In3Lu (Pm-3m) was studied in DFT-LDA, where its mean atomic volume equals 22.0 A^3/atom. Experiment gives it a volume of 23.59 Å³/atom (diffraction). Within r2SCAN meta-GGA, beta-LiAl (Fd-3m) (+1% biaxial strain in the (001) plane) is found to have a mean atomic volume of 16.1 A^3/atom. Within DFT (PBEsol), GeC7 (P-43m) is found to have a mean atomic volume of 7.1 A^3/atom. zinc-blende BeSe (F-43m) (+2.4% uniaxial strain along [110]) was studied in DFT (PBE), where its mean atomic volume equals 17.6 A^3/atom. Within EAM (force field), hcp Re (P63/mmc) is found to have a mean atomic volume of 14.7 A^3/atom. In the lab, it shows a volume of 14.71 Å³/atom (diffraction). 2H graphite (C) (+1% biaxial strain in the (0001) plane) was studied in DFT-LDA, where its mean atomic volume equals 8.6 A^3/atom. Experiment gives unstrained C (P63/mmc) a volume of 8.82 Å³/atom (diffraction). Within PET-OMAD-S (machine-learned potential), AlAg (R-3m) is found to have a mean atomic volume of 16.3 A^3/atom. Experimentally, it has a volume of 17.18 Å³/atom (diffraction). cubic BN (-3% biaxial strain in the (001) plane) was studied in GFN1-xTB (tight binding), where its mean atomic volume equals 5.6 A^3/atom. Experimentally, unstrained BN (F-43m) has a volume of 5.91 Å³/atom (diffraction). tetragonal TiPbO3 was studied in LAK, where its mean atomic volume equals 13.8 A^3/atom. Experiment gives it a volume of 12.62 Å³/atom (298 K, diffraction). Within PW91, HfZrC2 (P-6m2) is found to have a mean atomic volume of 12.8 A^3/atom. TiNbC2 (P4/mmm) was studied in r2SCAN meta-GGA, where its mean atomic volume equals 10.7 A^3/atom. Within SCAN, W2CSi (Pmm2) is found to have a mean atomic volume of 12.9 A^3/atom.